Simulation summary

TbOCl (space group P4/nmm), (100) surface, 3.9 Å film; HSE06; maximum local spin moment 5.866 μ_B
orthorhombic AlF$_{5}$V (001) (space group Immm), 7.6 Å thin film; PBEsol+U; maximum local spin moment 2.840 μ_B
tetragonal Cr$_{2}$O$_{6}$Re (space group P4$_{2}$/mnm); HISS; maximum local spin moment 2.620 μ_B; vs measured: ordered moment = 1.63 μB (for Cr, 2 K, neutron powder diffraction)
rhombohedral chromium trichloride (space group R$\bar{3}$), free-standing 2D crystal, 2 monolayers; mBEEF; maximum local spin moment 3.008 μ_B
trigonal BaMnP$_{2}$S$_{8}$ (10$\bar{1}$0) (space group P$\bar{3}$), 10.0 Å thin film; HSEsol; maximum local spin moment 3.762 μ_B
trigonal I$_{6}$MnSbTl (space group P312); r2SCAN; maximum local spin moment 4.634 μ_B
triclinic manganese thiochromite (space group P$\bar{1}$); r2SCAN; maximum local spin moment 4.127 μ_B; vs measured: MnCr2S4 (Fd-3m): ordered moment = 4.7 μB (powder, for Mn, 4.2 K, neutron diffraction)
K2H2AlOF5 (space group Cmcm), Sn substituting for Al, 1 in 4; HSE06 (remark: doubtful: differences from other cells or methods may come from unequal k-meshes, smearings or other settings); maximum local spin moment 0.255 μ_B
triclinic AuCoF$_{6}$ (space group P$\bar{1}$); LDA+U; maximum local spin moment 3.069 μ_B
rhombohedral Ni$_{3}$O$_{6}$Pt (space group R3); AK13; maximum local spin moment 1.552 μ_B
rhombohedral AgCuF$_{6}$ (11$\bar{2}$0) (space group R$\bar{3}$), 7.9 Å thin film; r2SCAN; maximum local spin moment 0.036 μ_B
cubic Cu$_{4}$O$_{8}$Pd (space group F$\bar{4}$3m); PBEsol; maximum local spin moment 0.623 μ_B; ΔE$_{mix}$ vs. F$\bar{4}$3m Cu$_{5}$O$_{8}$ and F$\bar{4}$3m Pd$_{5}$O$_{8}$ 92.58 meV/atom
orthorhombic Ga$_{2}$GeO$_{5}$ (space group Pnnm), Cr-on-Ge substitution, 1 out of 4; r2SCAN (remark: doubtful); maximum local spin moment 1.644 μ_B
cubic O$_{7}$V$_{2}$Y$_{2}$ (space group Fd$\bar{3}$m); HSE06; maximum local spin moment 0.890 μ_B
monoclinic B$_{2}$CuO$_{6}$Sr$_{2}$ (space group P2$_{1}$/c); LDA+U; maximum local spin moment 0.607 μ_B
tetragonal Br$_{5}$Cs$_{2}$FRe (100) (space group I4mm), 11.2 Å thin film; r2SCAN+D3(BJ) (remark: not the ground state); maximum local spin moment 1.618 μ_B
rhombohedral BrCuO$_{2}$ (11$\bar{2}$0) (space group R$\bar{3}$m), 4.7 Å thin film; HISS; maximum local spin moment 0.935 μ_B
rhombohedral Ag$_{2}$Cl$_{6}$MnPb (11$\bar{2}$0) (space group R$\bar{3}$), 13.3 Å thin film; r2SCAN (remark: doubtful: the result may have an error that comes from the set-up or the analysis); maximum local spin moment 4.540 μ_B
BaNiO5Y2 (space group Immm); HISS (remark: not the ground state); maximum local spin moment 1.722 μ_B
cubic K$_{3}$MoSe$_{4}$ (space group I$\bar{4}$3m); HSEsol; maximum local spin moment 0.840 μ_B
triclinic AsBiCoO$_{5}$ (space group P$\bar{1}$); r2SCAN+rVV10; maximum local spin moment 2.623 μ_B
orthorhombic NbO$_{4}$V (space group Pmma); r2SCAN+D3(BJ); maximum local spin moment 1.392 μ_B
InSnVBr6 (space group P312); PBEsol; maximum local spin moment 1.994 μ_B
tetragonal Cl$_{5}$NiRb$_{2}$ (100) (space group I4mm), 7.0 Å thin film; PBEsol+SOC; maximum local spin moment 0.649 μ_B; magnitude of the largest atomic orbital magnetic moment 0.018 μ_B